Simulation summary

Compound & Space group & Case & Functional & Calculated energy band gap [eV] & lab value \\
\hline
w-BN(11$\bar{2}$0) surface & - & 8.9 Å thick film & HSE06@PBE & 5.30 & bulk BN (hexagonal, P63/mmc): band gap 5.8 eV (direct) \\
rock-salt ZnO & Fm-3m & (110) surface, 12.1 Å film & PBEsol+D3(BJ) & 0.16 & bulk ZnO (phase not stated): band gap 3.4 eV (bulk, experimental value) \\
Sc2GaN3 & I4/mmm & - & DFT-LDA & 0.30 & - \\
monoclinic Ag$_2$AlGaAs$_2$I$_2$ & C2 & - & HSE06@PBE & 1.37 & - \\
GaAl4P3As2 & Imm2 & - & PBE0@PBE & 2.74 & - \\
lonsdaleite (C) & - & (0001) slab, 12.5-Å-thick slab passivated with hydrogen & HSE06@PBE & 3.04 & bulk C (diamond, Fd-3m): band gap 5.47 eV \\
tetragonal SrHBr & P4/nmm & - & HSE06@PBE & 5.00 & - \\
trigonal TaSi$_2$C$_3$(11$\bar{2}$0) surface & P3m1 & 7.9 Å thick film & GGA-PBEsol & 0.00 & - \\